Computed values

Formula  Space group  Case  Theory  Remark  Result  measured
orthorhombic Ag₂HgGeS₂Te₂  Fmm2  -  PET-OMat-S (machine-learned potential)  -  formation enthalpy -0.15 eV atom⁻¹  -
hexagonal WVTiC₃  P6̄  -  hybrid DFT (HSE06)  -  theoretical bandgap energy 0.00 eV  -
rhombohedral MgZnO₂  R3̄m  -  AFQMC  -  energy of cohesion 4.454 eV atom⁻¹  -
cubic Fe₃Ir  Pm3̄n  -  hybrid DFT (HSE06)  -  magnetization M 2.51 μB per atom  -
RbCa2BO3Br2  R32  -  DFT (PBEsol)  -  incompressibility 22 GPa  -
orthorhombic strontium orthogermanate  Ama2  -  DFT (r2SCAN)  -  static relative permittivity 12.7  -
monoclinic BaAgBiSeS₂  Pm  -  DFT (r2SCAN)  -  maximum zone-centre vibrational frequency of the computational cell 241.5 1/cm; mixing enthalpy with respect to P21/m BaAgBiSe₃ and P21/m BaAgBiS₃ 11.77 meV per atom  -
Li2ZnGeTe4  I-42m  -  MACE-MPA-0 (machine-learned potential)  -  elastic tensor component C44 12.93 GPa; Poisson's ratio νH in the Hill approximation 0.331; polycrystalline longitudinal elastic wave velocity vl 3.003 km s⁻¹; isotropic aggregate VS 1.508 km s⁻¹; Debye temperature from elastic wave velocities 161.4 K  -
hexagonal HfZn₂  P6/mmm  -  PET-MAD-S 1.6 (machine-learned potential)  -  formation enthalpy -0.29 eV atom⁻¹  -
tetragonal W₂InSi₃  P4mm  -  PET-OMat-S (machine-learned potential)  -  min. optical phonon freq. at Γ (imag. as negative) 102.4 1/cm  -
K4Li4Te3Se  Pm  -  CAM-B3LYP  -  theoretical bandgap energy 5.88 eV  -
orthorhombic Ca₂Cd₂AsS₂Cl  Imm2  -  WC  -  cell volume per atom 23.4 Å³/atom  -
orthorhombic cobalt monoboride  Pnma  ε_biax = -0.8% in the (001) plane  MACE-MPA-0 (machine-learned potential)  -  cell volume per atom 7.7 Å³/atom  unstrained CoB (Pnma): volume 7.86 Å³/atom (diffraction)
ZnCdO4  P21/c  -  hybrid DFT (HSE06)  -  theoretical bandgap energy 3.76 eV  -
tetragonal MgZr  P4/nmm  -  DFT (r2SCAN)  -  (ρλ)_ab 13.56 10⁻¹⁶ Ω m²; (ρλ)_c 27.64 10⁻¹⁶ Ω m²  -
TiZrNb2Si2  I4mm  -  DFT (PBEsol)  -  density of states N(E) averaged over approximately EF ± 0.2 eV 0.488 states/eV per atom; G_VRH 51.52 GPa; polycrystalline Young's modulus (Hill) 139.6 GPa; elastic tensor component C11 197.2 GPa; elastic tensor component C12 186.9 GPa; elastic tensor component C13 85.05 GPa  -
monoclinic NbSeS₄  C2/c  -  rVV10  -  formation enthalpy -0.50 eV atom⁻¹  -
orthorhombic Hg₄SeTe₃  Pmm2  -  Stillinger-Weber (force field)  -  cell volume per atom 32.2 Å³/atom  -
tetragonal La₃LuCo₄Si₄  I4mm  -  hybrid DFT (HSE06)  -  cell volume per atom 19.5 Å³/atom  -
trigonal Mg₂Hg₂Se₃Te  P3m1  ε_biax = -1% in the (0001) plane  DFT (LDA)  -  elastic strain energy 1.554 meV per atom; mean in-plane stress σ∥ (positive = tensile) -0.853 GPa  -
tetragonal Na₂CdSiSe₄  I4̄2m  -  PBEsol+D4  without LO-TO splitting  highest Γ-point phonon frequency 398 1/cm  -
rhombohedral Zn₃GaAlO₆  R3m  -  hybrid DFT (HSE06)  -  cell volume per atom 10.9 Å³/atom  -
monoclinic InGa₂PAs₂  Cm  -  DFT (r2SCAN)  -  lattice constant a 13.46 Å; lattice parameter b 4.043 Å; lattice constant c 5.756 Å; D_calc 5.097 g/cc; average nearest-neighbor distance 2.433 Å; β (conventional cell) 115.2 °  -
hexagonal SrPdZn₄  P6̄m2  -  DFT (PBEsol)  without LO-TO splitting  highest Γ-point phonon frequency 211 1/cm  -